Calculated properties

Compound, Symmetry, System, Method, Result, expt.
NbN, "I4_1md, No. 109", -, AM05, "elastic stiffness c33 660.4 GPa; elastic stiffness c44 232.0 GPa; Poisson's ratio from the Hill-averaged bulk and shear moduli 0.204; speed of sound (longitudinal, polycrystalline) 9.051 km/s; v_t (polycrystal) 5.518 km/s; θ_D^el 824.5 K", "NbN (hexagonal epsilon-NbN, P63/mmc): Poisson's ratio = 0.272 (ceramic, 300 K, ultrasonic interferometry), longitudinal speed of sound = 8.77 km/s (ceramic, 300 K, ultrasonic interferometry), transverse speed of sound = 4.91 km/s (ceramic, 300 K, ultrasonic interferometry), Debye temperature = 738 K (ceramic, 300 K, from elastic constants, ultrasonic interferometry)"
Bi2O2Se, "I4/mmm, No. 139", -, PBEsol, "elastic stiffness c33 126.2 GPa; elastic stiffness c44 19.48 GPa; Poisson's ratio from the Hill-averaged bulk and shear moduli 0.324; speed of sound (longitudinal, polycrystalline) 3.731 km/s; v_t (polycrystal) 1.905 km/s; θ_D^el 241.4 K", "Poisson's ratio = 0.36, longitudinal speed of sound = 3541 m/s, transverse speed of sound = 1637 m/s"
wurtzite AlAs, P63mc, -, PBE+D3, "elastic stiffness c33 151.1 GPa; elastic stiffness c44 31.38 GPa; Poisson's ratio from the Hill-averaged bulk and shear moduli 0.269; Vickers hardness (empirical model) 5.856 GPa; speed of sound (longitudinal, polycrystalline) 5.794 km/s; v_t (polycrystal) 3.259 km/s", "AlAs (F-43m): longitudinal speed of sound = 5.7 km/s (approximate, derived from GaAs/AlAs superlattice line frequencies with elastic model, along growth axis, Raman folded acoustic phonons); AlAs (sphalerite, F-43m): microindentation hardness = 500 kgf/mm², or 4.9 GPa (50 g load); AlAs (zincblende, F-43m): Poisson's ratio = 0.26"
ZrHfBa2O6, "P4/mmm, No. 123", -, PBEsol, "elastic stiffness c33 338.4 GPa; elastic stiffness c44 89.80 GPa; Poisson's ratio from the Hill-averaged bulk and shear moduli 0.245; speed of sound (longitudinal, polycrystalline) 6.453 km/s; v_t (polycrystal) 3.748 km/s; θ_D^el 508.4 K", -
B3AlP4, "P-4m2, No. 115", -, PBEsol, "elastic stiffness c33 288.2 GPa; elastic stiffness c44 111.8 GPa; Poisson's ratio from the Hill-averaged bulk and shear moduli 0.200; Vickers hardness (empirical model) 15.85 GPa; speed of sound (longitudinal, polycrystalline) 9.967 km/s; v_t (polycrystal) 6.102 km/s", -
ordered ZnS0.75Te0.25, "P3m1, No. 156", -, PBEsol, "elastic stiffness c33 131.4 GPa; elastic stiffness c44 25.07 GPa; Poisson's ratio from the Hill-averaged bulk and shear moduli 0.305; speed of sound (longitudinal, polycrystalline) 4.804 km/s; v_t (polycrystal) 2.545 km/s; θ_D^el 305.6 K", -
NiTiSi4, "R-3m, No. 166", -, PBEsol, elastic stiffness c33 300.7 GPa; elastic stiffness c44 107.4 GPa, -
ordered W0.5Mo0.5S2, "P-6m2, No. 187", -, optB88-vdW, elastic stiffness c33 58.98 GPa; elastic stiffness c44 15.13 GPa; Poisson's ratio from the Hill-averaged bulk and shear moduli 0.234, -
AlIn2As3, "P3m1, No. 156", -, r2SCAN, "elastic stiffness c33 123.9 GPa; elastic stiffness c44 29.04 GPa; Poisson's ratio from the Hill-averaged bulk and shear moduli 0.276; Vickers hardness (empirical model) 5.008 GPa; speed of sound (longitudinal, polycrystalline) 4.621 km/s; v_t (polycrystal) 2.570 km/s", -
Al3Ti2C4, "P6_3/mmc, No. 194", -, PBEsol, "elastic stiffness c33 345.4 GPa; elastic stiffness c44 168.0 GPa; Poisson's ratio from the Hill-averaged bulk and shear moduli 0.204; speed of sound (longitudinal, polycrystalline) 10.16 km/s; v_t (polycrystal) 6.192 km/s; θ_D^el 925.8 K", -
AlScLa2O6, "P4/mmm, No. 123", -, PBEsol, "elastic stiffness c33 355.0 GPa; elastic stiffness c44 104.7 GPa; Poisson's ratio from the Hill-averaged bulk and shear moduli 0.247; speed of sound (longitudinal, polycrystalline) 7.406 km/s; v_t (polycrystal) 4.292 km/s; θ_D^el 622.1 K", -
ilmenite-type SnZnO3, -, -, PBE, elastic stiffness c33 194.3 GPa; elastic stiffness c44 18.73 GPa, -
Li2CdGeSe4, I-42m, -, PBE, "elastic stiffness c33 39.83 GPa; elastic stiffness c44 16.43 GPa; Poisson's ratio from the Hill-averaged bulk and shear moduli 0.311; speed of sound (longitudinal, polycrystalline) 3.528 km/s; v_t (polycrystal) 1.849 km/s; θ_D^el 210.0 K", -
hexagonal diamond Si, P63/mmc, -, PBE, "elastic stiffness c33 205.4 GPa; elastic stiffness c44 48.94 GPa; Poisson's ratio from the Hill-averaged bulk and shear moduli 0.217; Vickers hardness (empirical model) 9.329 GPa; speed of sound (longitudinal, polycrystalline) 8.648 km/s; v_t (polycrystal) 5.202 km/s", "Si (Fd-3m): Poisson's ratio = 0.279, longitudinal speed of sound = 9 km/s (anisotropic); Si (diamond, Fd-3m): Knoop hardness = 1150 kgf/mm² (300 K), transverse speed of sound = 5845 m/s (298 K)"
GaAlCu2O4, "P-3m1, No. 164", -, r2SCAN, "elastic stiffness c33 557.0 GPa; elastic stiffness c44 36.85 GPa; Poisson's ratio from the Hill-averaged bulk and shear moduli 0.316; speed of sound (longitudinal, polycrystalline) 7.019 km/s; v_t (polycrystal) 3.643 km/s; θ_D^el 556.2 K", -
ordered Cd0.5Zn0.5Se, "P3m1, No. 156", -, vdW-DF-cx, elastic stiffness c33 99.32 GPa; elastic stiffness c44 15.00 GPa, -
Li8GeO6, "R-3, No. 148", -, PBEsol, "elastic stiffness c33 191.3 GPa; elastic stiffness c44 84.18 GPa; Poisson's ratio from the Hill-averaged bulk and shear moduli 0.238; speed of sound (longitudinal, polycrystalline) 7.986 km/s; v_t (polycrystal) 4.684 km/s; θ_D^el 771.9 K", -
CoNi2Sn6, I4/mmm, -, PBE, "elastic stiffness c33 135.1 GPa; elastic stiffness c44 26.98 GPa; Poisson's ratio from the Hill-averaged bulk and shear moduli 0.320; speed of sound (longitudinal, polycrystalline) 3.961 km/s; v_t (polycrystal) 2.039 km/s; θ_D^el 246.0 K", -
CsLaCl4, R-3m, on the lattice of CsLuCl4, PBEsol, elastic stiffness c33 48.46 GPa; elastic stiffness c44 18.09 GPa, -
InGa2ScN4, P-42m, -, PBEsol, elastic stiffness c33 231.6 GPa; elastic stiffness c44 83.59 GPa, -
Th2GaH4, I4/mcm, -, r2SCAN, "elastic stiffness c33 214.6 GPa; elastic stiffness c44 64.07 GPa; Poisson's ratio from the Hill-averaged bulk and shear moduli 0.234; speed of sound (longitudinal, polycrystalline) 4.503 km/s; v_t (polycrystal) 2.655 km/s; θ_D^el 369.7 K", -
GaIn3P2As2, "R3m, No. 160", -, r2SCAN, "elastic stiffness c33 130.4 GPa; elastic stiffness c44 30.27 GPa; Poisson's ratio from the Hill-averaged bulk and shear moduli 0.275; Vickers hardness (empirical model) 5.239 GPa; speed of sound (longitudinal, polycrystalline) 4.702 km/s; v_t (polycrystal) 2.619 km/s", -
cristobalite-type GeO2, "P4_12_12, No. 92", -, PBEsol, "elastic stiffness c33 39.68 GPa; elastic stiffness c44 43.51 GPa; Poisson's ratio from the Hill-averaged bulk and shear moduli 0.071; speed of sound (longitudinal, polycrystalline) 3.635 km/s; v_t (polycrystal) 2.470 km/s; θ_D^el 326.2 K", "GeO2 (amorphous): longitudinal speed of sound = 3.61 km/s (290 K), transverse speed of sound = 2.21 km/s (290 K), Debye temperature = 307 K (from elastic constants, sound velocities); GeO2 (amorphous, vitreous): Poisson's ratio = 0.19 (77 K)"
alpha-Ti, -, -, LDA, elastic stiffness c33 207.0 GPa; elastic stiffness c44 33.39 GPa, "C33 = 181 GPa (α (hcp), single crystal, 298 K), C44 = 46.27 GPa (hcp, single crystal, 298 K)"